DFT results

formula; symmetry; case; functional; remark; result; expt.
Li2B4O7; C2; -; DD-r²SCANH; -; theoretical band gap E_g 11.55 eV; Li2B4O7 (I41cd): optical gap = 7.3 eV (absorption edge)
AgScVSe4; No. 74; -; r²SCAN+rVV10; -; E_form -1.04 eV/atom; -
Ti2RuAu2; No. 139; nonmagnetic calculation; r2SCAN meta-GGA; -; K_0 191 GPa; -
WCl4; No. 14; -; r²SCAN+rVV10; -; E_form -0.99 eV/atom; WCl4 (rhombohedral): formation enthalpy = -443.5 kJ/mol (298 K)
NbIBr3; C2/m; -; r2SCAN meta-GGA; -; V/N 33.7 Å³ per atom; -
Sr2CoWO6; No. 2; -; r²SCAN+U; -; magnetization M 0.00 μB/atom; -
Rb2Hg3Te4; No. 72; -; r2SCAN meta-GGA; -; magnetization M 0.00 μB/atom; -
Lu2Ni6Zn11; R-3m; no spin; r2SCAN meta-GGA; -; E_form -0.26 eV/atom; -
LiMgVO4; No. 63; -; r²SCAN+rVV10; -; "volumetric mass density 3.27 g/cm^3; decomposition energy ΔE_d (compound minus competing phases) -5 meV/atom; E_coh per atom 5.59 eV/atom"; -
HoFeBS; P4/nmm; no spin; GGA-PBE; 4f levels left out; theoretical band gap E_g 0.00 eV; -
La4Gd2Pb2C; No. 139; -; GGA-PBEsol; -; V/N 27.5 Å³ per atom; -
Ba3V2O8; No. 166; -; GGA-PBE; -; V/N 16.3 Å³ per atom; volume = 15.88 Å³/atom (diffraction)
SrMgBi2; I4/mmm; -; r²SCAN+rVV10; -; E_form -0.73 eV/atom; -
Rb2ScF5; P4/mmm; -; r²SCAN+rVV10; -; "volumetric mass density 3.28 g/cm^3; decomposition energy ΔE_d (compound minus competing phases) 55 meV/atom; E_coh per atom 4.97 eV/atom"; -
CsK2Lu3O6; No. 194; -; HSE06 hybrid DFT; -; "theoretical smallest valence-to-conduction band separation at the same k-point 4.70 eV; volumetric mass density 7.13 g/cm^3; decomposition energy ΔE_d (compound minus competing phases) 7 meV/atom"; -
Cs3HgMn2Br9; R3m; -; r²SCAN+U+rVV10; -; "volumetric mass density 4.82 g/cm^3; decomposition energy ΔE_d (compound minus competing phases) 11 meV/atom"; -